Simulation summary

Measurements on MgSiN2 (wurtzite-type superstructure, orthorhombic, Pna21) find a band gap of 5.6 eV (powder, X-ray absorption and emission spectroscopy).
Task: estimate the r2SCANh result for MgSiN2 (space group R-3m, #166).
Answer: computed electronic band gap 5.96 eV

Q: What does r2SCAN+U give for ScCrVO7 (space group P1, #1)?
A: The formation energy from the elements is -2.45 eV atom⁻¹.

Task: estimate the r2SCAN result for ScNi2Ge (space group R-3m, #166).
Answer: magnetic moment per atom 0.00 μB per atom

Task: estimate the r2SCAN result for Cs2PtAs2 (space group Cmcm, #63).
Answer: mass density 5.57 g cm⁻³, decomposition energy (negative if stable) -24 meV atom⁻¹ and atomisation energy per atom 3.21 eV atom⁻¹

Task: estimate the optB86b-vdW result for Cs2PdBr6 (space group P-3m1, #164).
Answer: magnetic moment per atom 0.00 μB per atom

Task: estimate the G0W0 from r2SCAN, before the exciton result for MoSi2N4 (space group P63/mmc).
Answer: computed G₀W₀ quasiparticle gap (excitonic effects neglected) 2.33 eV

Task: estimate the r2SCAN+rVV10 result for Sc2ClF5 (space group P2/m, #10).
Answer: magnetic moment per atom 0.00 μB per atom

Task: estimate the r2SCAN result for LiMnP (space group P4/nmm).
Answer: largest site-resolved magnetic moment 3.83 μB, magnetic polarization J 0.00 T and energy gain of the FM state over the most stable alternative spin configuration -525.9 meV per magnetic atom

Measurements on As2O3 (phase not stated) find a band gap of 4.0 eV (approximate value).
Q: What does HSE06 give for As2O3 (space group Fdd2, #43)?
A: The computed electronic band gap is 4.65 eV.

Task: estimate the HSE06 result for K2UTcO6 (space group Fm-3m, #225).
Answer: largest site-resolved magnetic moment 1.71 μB, magnetic polarization J 0.00 T and energy gain of the FM state over the most stable alternative spin configuration -37 meV per magnetic atom

Task: estimate the r2SCAN+U result for RbCrZrF7 (space group Amm2, #38).
Answer: mass density 3.90 g cm⁻³ and decomposition energy (negative if stable) 56 meV atom⁻¹

Task: estimate the r2SCAN result for Ca2LuRuO6 (space group P1, #1).
Answer: mass density 6.05 g cm⁻³ and atomisation energy per atom 5.90 eV atom⁻¹